Simulation summary

MnSrO<sub>3</sub> (I4/mcm, tetragonal), at the lattice parameters of CaMnO<sub>3</sub>; RPBE; largest single-site spin moment (m<sub>max</sub>): 2.383 Bohr magnetons; vs observed: unstrained MnSrO3 (Pm-3m): ordered moment 2.6 μB (for Mn, 77 K, neutron diffraction)
Ga<sub>11</sub>Ni<sub>6</sub>Gd<sub>5</sub> (Cmmm, orthorhombic); PBE+U; largest single-site spin moment (m<sub>max</sub>): 6.920 Bohr magnetons
Cr3Ag2Se6O18 (P-1); r2SCAN meta-GGA; largest single-site spin moment (m<sub>max</sub>): 2.870 Bohr magnetons
Fe<sub>4</sub>C (Pm-3m, cubic), magnetic ordering: ferromagnetic; DFT-LDA; largest single-site spin moment (m<sub>max</sub>): 2.665 Bohr magnetons
Cr<sub>6</sub>Cd<sub>2</sub>BaO<sub>12</sub> (P-6, hexagonal); r2SCAN meta-GGA; largest single-site spin moment (m<sub>max</sub>): 2.930 Bohr magnetons
MnRb<sub>2</sub>Se<sub>2</sub> (Ibam, orthorhombic), at the lattice parameters of Rb<sub>2</sub>MnS<sub>2</sub>; DFT (PBE); largest single-site spin moment (m<sub>max</sub>): 4.195 Bohr magnetons
ilmenite-type MnSnO3 (R-3), +3% biaxial strain in the (0001) plane, other dimensions held; DFT-LDA; largest single-site spin moment (m<sub>max</sub>): 4.744 Bohr magnetons
perovskite MnRbF<sub>3</sub>; WC; largest single-site spin moment (m<sub>max</sub>): 4.302 Bohr magnetons
Ga<sub>4</sub>Co<sub>8</sub>Fe<sub>3</sub>Sc (R-3m, rhombohedral); DFT (PBE); largest single-site spin moment (m<sub>max</sub>): 2.770 Bohr magnetons
AlBiFe2O6 (R3), fixed TiBiFe2O6 cell; DFT (PBEsol); largest single-site spin moment (m<sub>max</sub>): 3.693 Bohr magnetons
NbFePb<sub>2</sub>O<sub>6</sub> (Fm-3m, cubic), magnetic ordering: ferromagnetic; HSE06 hybrid DFT; largest single-site spin moment (m<sub>max</sub>): 0.848 Bohr magnetons; vs observed: PbFe0.5Nb0.5O3 (alloy, rhombohedral perovskite, R3): ordered moment 0.8 μB (polycrystal, for Fe, 77 K, neutron diffraction)
CrN (I4/mmm); revPBE; largest single-site spin moment (m<sub>max</sub>): 1.972 Bohr magnetons; vs observed: CrN (orthorhombic antiferromagnetic, Pnma): ordered moment 2.36 μB (for Cr, neutron diffraction)
KMnH3 (Pm-3m), spins ferromagnetic; DFT (PBEsol); largest single-site spin moment (m<sub>max</sub>): 3.144 Bohr magnetons
MnNa<sub>2</sub>Cl<sub>4</sub> (Pbam, orthorhombic), +3% [001] uniaxial strain; HSE06 hybrid DFT; largest single-site spin moment (m<sub>max</sub>): 4.579 Bohr magnetons
CsMnI3 (P63/mmc); PBE+U; largest single-site spin moment (m<sub>max</sub>): 4.575 Bohr magnetons; vs observed: ordered moment 3.7 μB (for Mn, at a low temperature, by neutron scattering)
Na2PtCrF7 (Cc); r2SCAN meta-GGA; largest single-site spin moment (m<sub>max</sub>): 2.850 Bohr magnetons